Simulation summary

When neutral antisite selenium on the molybdenum sublattice (SeMo) in MoSSe in P-3m1 (24-atom cell) is calculated with SCAN, the calculated widest gap near the Fermi level is 0.429 eV and the calculated gap between filled and empty levels is 0.115 eV. As measured, MoSSe (P3m1) has a band gap of 1.96 eV (film, 1 layer, 13 K, scanning tunnelling spectroscopy). We ran r2SCAN+rVV10 on MgZnSiO4 in I212121 and found that its calculated widest gap near the Fermi level is 4.042 eV and its calculated gap between filled and empty levels is 4.042 eV.